SrRh₂As₂ (space group P3₂21) was studied in HSE12s, where its mean atomic volume equals 20 Å3/atom.
C54 TiGe2 (space group Fddd) (-0.5% biaxial strain in the (001) plane) was studied in HSE03 (remark: without LO-TO splitting), where its top zone-centre optical mode equals 319 cm-1.
NiAs-type MgSe (space group P63/mmc) was studied in GLLB-SC, where its computed band gap equals 4.6 eV. As measured, MgSe (zinc blende, F-43m) has a band gap of 4.05 eV (300 K).
Al2BAs3 (space group P3m1) (at 1.5 GPa) was studied in r²SCAN, where its (V − V0)/V0 equals -1.694 %.
Ca₃Cd₂Cu₂As₄ (space group P3̄m1) was studied in HLE17, where its CBM effective mass equals 0.09 mₑ.
LiNbIrIn (space group F4̄3m) was studied in PBEsol, where its elastic modulus C44 equals 103.7 GPa, its VRH Poisson's ratio equals 0.305, its speed of sound (longitudinal, polycrystalline) equals 5.000 km s⁻¹, its polycrystalline transverse sound velocity equals 2.649 km s⁻¹ and its Debye characteristic temperature from elastic data equals 353.2 K.
Y₄ZnGe₃ (space group P4/mmm) was studied in PET-OMat-S (machine-learned potential), where its mean atomic volume equals 23 Å3/atom.
ZnSe (space group P3m1) ((0001) in-plane biaxial strain of +3%) was studied in PET-OMAD-S (machine-learned potential), where its mean atomic volume equals 23 Å3/atom. Measurements on unstrained ZnSe (F-43m) find a volume of 22.55 Å³/atom (diffraction).
Within r²SCAN+SOC, Sr2MgBi2 (space group Cmc21) is found to have an orientationally averaged effective hole mass (harmonic average) of 0.177 mₑ.
Within HISS, LaCuO2 (space group P63/mmc) is found to have a CBM effective mass of 0.74 mₑ.
Within MACE-MPA-0 (machine-learned potential), NbNi (space group Cmcm) is found to have a Hill-averaged shear modulus GH of 32.66 GPa, a Young's modulus (Voigt–Reuss–Hill average) of 92.16 GPa, a VRH Poisson's ratio of 0.411, a speed of sound (longitudinal, polycrystalline) of 5.014 km s⁻¹, a polycrystalline transverse sound velocity of 1.950 km s⁻¹ and a Debye characteristic temperature from elastic data of 268.9 K. Experimentally, NbNi (amorphous) has a Young's modulus of 129 GPa.
HfZrCTe (space group P6̄m2) was studied in MS-B86bl, where its mean atomic volume equals 18 Å3/atom.